| Compound | Space group | Case | Method | Remark | Result | measured |
|---|---|---|---|---|---|---|
| In2Al2P3Sb | Pm | - | WC | doubtful: the gap is so narrow that the bands may be crossed or inverted | calculated energy band gap 0.0 eV | - |
| Al8AsP4Sb3 | R3m | - | GGA-PBEsol | - | cell length a 8.131 Å; unit-cell parameter c 20.00 Å; volumetric mass density 3.392 g/cm^3; mean nearest-neighbour distance 2.434 Å; shortest Al nearest-neighbour distance 2.352 Å; longest Al–X distance (X = first-shell neighbor) 2.630 Å | - |
| TlSbS2 (thallium antimony sulfide) | R-3m | - | r²SCAN | - | volumetric mass density 6.250 g/cm^3; mean nearest-neighbour distance 2.877 Å; cell length a 4.019 Å; unit-cell parameter c 22.23 Å; average nearest-neighbor distance at the 6-coordinate Sb site 2.774 Å | TlSbS2 (weissbergite, P-1): density 6.1 g/cm³ (X-ray) |
| Br4MgZn | - | 2D sheet | r²SCAN | - | IP 7.5 eV | - |
| Pb2SSe | Amm2 | - | DFT-LDA | - | reciprocal of the direction-averaged inverse hole effective mass 0.206 m₀ | - |
| Cl2IPSc2 | - | 2D sheet, biaxially strained in plane by -3% | GGA-PBEsol | - | IP 4.5 eV | - |
| Ni6SbTe2 | I4mm | +1% (110) biaxial strain | DFT-LDA | - | average volume per atom 15 A^3/atom | - |
| Ba3O9Ti2Zr | Amm2 | - | revTPSS | - | calculated energy band gap 2.2 eV | - |
| CdCl6Ti | - | 2D sheet | RPBE | - | IP 7.9 eV | - |
| Li2O | Fm-3m | +3.6% biaxial strain in the (001) plane, other dimensions held | GGA-PBE | - | strain energy 12.77 meV/atom; average in-plane normal stress (+ tensile, − compressive) 7.009 GPa | - |
| FeB-type TiSi | Pnma | -0.5% uniaxial strain along [010] | PET-OMat-S (machine-learned potential) | - | strain energy 0.242 meV/atom; stress along the uniaxial loading direction (positive for tension) -0.982 GPa | - |
| As2GaIn4P3 | R3m | +1.2% (0001) biaxial strain | GGA-PBEsol | - | average volume per atom 26 A^3/atom | - |
| Al7Si | P4/mmm | - | WC | - | D(E) averaged from about 0.2 eV below to about 0.2 eV above EF 0.394 states/eV per atom | - |
| FeB2 (iron diboride) | Pnma | +1% (010) biaxial strain | GGA-PBEsol | - | frequency of the lowest Γ-point optical mode (negative values denote imaginary frequencies) 248.8 cm-1 | - |
| CdMgSSe | R3m | +2.4% uniaxial strain parallel to [0001] | PET-OMat-S (machine-learned potential) | - | frequency of the lowest Γ-point optical mode (negative values denote imaginary frequencies) 49.18 cm-1 | - |
| LiAuSn2 | P-3m1 | - | optB86b-vdW | - | calculated energy band gap 0.0 eV | - |
| HfNbS4 | - | 2D sheet, biaxially strained in plane by -2% | PET-OMAD-S (machine-learned potential) | - | strain energy 8.062 meV/atom; mean in-plane stress (σxx + σyy)/2 (negative in compression) -1.937 N/m | - |
| CoNiTi2O6 | R3 | +3.6% uniaxial strain along [0001], other dimensions held | HSE03 | not the ground state | magnetic moment per atom 0.5 Bohr magnetons per atom | - |
| In3N8Sc5 | P3m1 | - | DFT-LDA | - | calculated energy band gap 0.9 eV | - |
| MnP2Ru | P21/m | -3% (100) biaxial strain | PET-MAD-S 1.6 (machine-learned potential) | - | strain energy 27.41 meV/atom; average in-plane normal stress (+ tensile, − compressive) -12.64 GPa | - |
| GeN4Si2 | P21/m | +1% uniaxial deformation along [001], cell otherwise fixed | GFN1-xTB (tight binding) | - | reciprocal of the direction-averaged inverse hole effective mass 2.129 m₀; strain energy 1.037 meV/atom; stress along the uniaxial loading direction (positive for tension) 2.795 GPa | - |
| GeP4Si2 | P21/m | +3% uniaxial strain parallel to [001] | r²SCAN | - | average volume per atom 22 A^3/atom | - |
| SnPtS4 | P2/m | -2% biaxial strain in the (100) plane | GGA-PBE | doubtful: it includes the strain energy of another functional's geometry | strain energy 17.18 meV/atom | - |
| rock-salt calcia | Fm-3m | - | r²SCAN | - | volumetric mass density 3.354 g/cm^3; mean nearest-neighbour distance 2.403 Å; cell length a 4.807 Å; average nearest-neighbor distance at the 6-coordinate Ca site 2.403 Å | density 3.4 g/cm³ (lime, cubic), a = 4.817 Å (293 K, diffraction) |